Calculated properties

Within DFT (r2SCAN), GeSb2Se2Te2 in R-3m (-1% biaxial strain in the (10-10) plane) is found to have a lowest optical-branch frequency at the BZ center (negative for an imaginary mode) of -63.73 cm⁻¹.
tetragonal ZrNbSb in I4/mmm ((100) in-plane biaxial strain of +2%, no out-of-plane cell relaxation) was studied in DFT (PBEsol), where its density of electronic states g(E) within roughly 0.2 eV on either side of the Fermi level equals 0.601 states/eV per atom, its strain energy equals 15.30 meV/atom and its direction-averaged in-plane stress σ_ip (positive for tension) equals 5.620 GPa.
tetragonal MgZn3O4 in I4/mmm was studied in HSE12, where its computed electronic band gap equals 3.61 eV. When Mg0.25Zn0.75O (alloy, wurtzite, P63mc) is measured, the band gap is 3.8 eV (film, 300 K, optical absorption).
ZrGeO4 in I41/a (+1.6% biaxial strain in the (100) plane, other dimensions held) was studied in PET-OMAD-S (machine-learned potential), where its strain energy equals 7.711 meV/atom and its direction-averaged in-plane stress σ_ip (positive for tension) equals 7.139 GPa.
Within DFT (PBEsol), 15R-SiC in R3m (under biaxial strain of -0.8% in the (11-20) plane) is found to have a lowest optical-branch frequency at the BZ center (negative for an imaginary mode) of 160.7 cm⁻¹.
rhombohedral TlPbTeI in R3m was studied in DFT (PBEsol), where its computed smallest valence-to-conduction band gap at the same k-point equals 0.871 eV.
Within SCAN+rVV10, tetragonal ZrIn2Ga in I4/mmm is found to have an enthalpy of formation of -0.47 eV per atom.
Within DFT (PBEsol), tetragonal Zr2AuCu in I4/mmm is found to have a density ρ of 10.36 g/cm3, a mean nearest-neighbour distance of 2.911 angstrom, a cell parameter a of 4.195 angstrom, a lattice constant c of 8.073 angstrom and a ⟨d⟩ from the Cu site to its 12 NNs of 2.929 angstrom.
tetragonal Ag2ScGaSe4 in I-4 was studied in DFT (r2SCAN) (remark: without LO-TO splitting), where its highest phonon wavenumber at q = 0 (without LO–TO splitting) equals 277 cm⁻¹.
tetragonal BiSeO in I4/mmm was studied in optB88-vdW, where its cell volume per atom equals 21.7 Å³ per atom.
GaNbO4 in F-43m was studied in BLYP (remark: without LO-TO splitting), where its highest phonon wavenumber at q = 0 (without LO–TO splitting) equals 972 cm⁻¹.
Within MS2, rhombohedral ScIn3GaN5 in R3m ((0001) in-plane biaxial strain of -2.25%, no out-of-plane cell relaxation) is found to have a computed electronic band gap of 0.56 eV.